DFT results

SbNO in Cc (-0.5% biaxial strain in the (001) plane) was studied in DFT-PBEsol, where its theoretical band gap equals 1.3 eV. Within DFT (r2SCAN), NaLiGa2Se4 in I-4 is found to have a theoretical band gap of 2.6 eV. Within DFT (LDA), FeGe2MnY in I-4m2, No. 119 is found to have a theoretical band gap of 0.0 eV. BiGaTe2 in C2/m, No. 12 was studied in optB86b-vdW, where its theoretical band gap equals 0.2 eV. Within hybrid DFT (HSE06), Ti3GeO8 in P-4m2 (on the lattice of Sn3GeO8) is found to have a theoretical band gap of 3.5 eV. Within optPBE-vdW, MoTa7 in Cmmm, No. 65 ((010) biaxial strain, ε = -1.6%) is found to have a theoretical band gap of 0.0 eV. Cd5S3Se2 in I-4m2, No. 119 (-1% [001] uniaxial strain) was studied in hybrid DFT (HSE06), where its theoretical band gap equals 1.8 eV. Within GW (G0W0 from HSE06), MoSnS4 in I-4 (on the lattice of HfSnS4) (remark: doubtful) is found to have a theoretical band gap of 0.6 eV. Within DFT-PBEsol, Tc2As3P5 in P1 (remark: doubtful: the gap is so narrow that the bands may be crossed or inverted) is found to have a theoretical band gap of 0.1 eV. CdCu2SSe3Si in Cm, No. 8 (+0.8% [100] uniaxial strain) was studied in TM, where its theoretical band gap equals 0.7 eV. Within GLLB-SC, WZ InP is found to have a theoretical band gap of 1.4 eV. In experiments on InP (P63mc), the band gap is 1.42 eV (nanostructure, 300 K, photoluminescence). Within DFT (r2SCAN), Cd2Ir3Zr2 in R-3m, No. 166 (+2.4% [1-100] uniaxial strain) is found to have a theoretical band gap of 0.0 eV. Within HISS, AuCu4Zr in F-43m, No. 216 is found to have a theoretical band gap of 0.0 eV. Within PBEsol+D3(BJ), As2Cd2Sr in P-3m1, No. 164 (remark: doubtful: the gap is so narrow that the bands may be crossed or inverted) is found to have a theoretical band gap of 0.0 eV. IrTi in Cmmm, No. 65 ((001) biaxial strain, ε = +0.75%) was studied in DFT-PBEsol, where its theoretical band gap equals 0.0 eV. Experimentally, unstrained IrTi (phase not stated) has a band gap of 0 eV (a metal, no gap). B2 CoFe ((111) biaxial strain, ε = -1%) was studied in hybrid DFT (HSE06), where its theoretical band gap equals 0.0 eV. When unstrained CoFe (phase not stated) is measured, the band gap is 0 eV (metallic, no gap).